Simulation summary

orthorhombic Rb3Li3ZnCd2S6 (F222, orthorhombic) by LDA -> calculated energy gap 1.9 eV
tetragonal MgScNi (P4/mmm, tetragonal), (110) facet, film thickness 6.7 Å by HSEsol -> calculated energy gap 0.0 eV
orthorhombic Sc2Pt4AlSi (Amm2, orthorhombic), (010) facet, film thickness 3.5 Å by HSE06 -> calculated energy gap 0.0 eV
tetragonal FeRhNi2 (I4/mmm, tetragonal), (100) facet, film thickness 5.3 Å by HSE12s -> calculated energy gap 0.0 eV
MnS2 (R-3m), sheet, 2 layers by PBEsol+DMFT -> calculated energy gap 0.0 eV [measured: bulk MnS2 (Pa-3): band gap = 2.0 eV (approximate value quoted from Zhou et al.)]
monoclinic HfNbS2Te2 (Cm, monoclinic) by rVV10 -> calculated energy gap 0.0 eV
rhombohedral LaIrAs2 (R-3m, rhombohedral), (11-20) facet, film thickness 6.1 Å by GAM -> calculated energy gap 0.0 eV
trigonal Hg2ZnSe3 (P3m1, trigonal) by HSE06 -> calculated energy gap 0.4 eV
wurtzite-stannite Ag2ZnGeS4 by HSE03 -> calculated energy gap 1.7 eV [measured: Ag2ZnGeS4 (tetragonal, I-42m): band gap = 2.5 eV]
tetragonal AuCu3 (I4/mmm, tetragonal), (100) facet, film thickness 7.4 Å by HSE06 -> calculated energy gap 0.0 eV [measured: bulk AuCu3 (phase not stated): band gap = 0 eV (metallic, no gap)]
orthorhombic InAu3Sb (Pmmn, orthorhombic) by PBEsol -> calculated energy gap 0.0 eV
rhombohedral Ti4TaRu3Cu2 (R3m, rhombohedral), (11-20) facet, film thickness 4.3 Å by HSE06 -> calculated energy gap 0.0 eV
rhombohedral ordered GaSe0.5S0.5 (R3m, rhombohedral), 2D form, 3 ML by rSCAN -> calculated energy gap 1.8 eV
monoclinic LiYBr4 (P2/m, monoclinic) by DD-PBE0 -> calculated energy gap 5.4 eV
RhCu3Al6 (P3m1), (11-20) surface, 4.1 Å film by HSE06 -> calculated energy gap 0.0 eV
Li2SrSe2 (P-3m1) by TPSS -> calculated energy gap 3.0 eV
hexagonal CmCl3 (P63/m, hexagonal), (0001) facet, film thickness 6.2 Å by HISS -> calculated energy gap 5.4 eV
monoclinic VWBC (Pm, monoclinic) by vdW-DF-cx -> calculated energy gap 0.0 eV
trigonal HgSbAs (P3m1, trigonal), (11-20) facet, film thickness 4.0 Å by HSE06 -> calculated energy gap 0.5 eV
monoclinic ordered Hf1.5Zr1.5ZnO (Cm, monoclinic) by HSE06 -> calculated energy gap 0.0 eV
Zn5S4Te (I-4), (100) surface, 13.0 Å film by HISS -> calculated energy gap 3.0 eV
MgHg2Te3 (Cc), (010) surface, 6.9 Å film by HISS -> calculated energy gap 2.1 eV
trigonal Y3PtZn2 (P-3m1, trigonal), (10-10) facet, film thickness 8.5 Å by r2SCAN+SOC -> calculated energy gap 0.0 eV
orthorhombic Hf3GaN (Cmcm, orthorhombic), (110) facet, film thickness 6.4 Å by HISS -> calculated energy gap 0.0 eV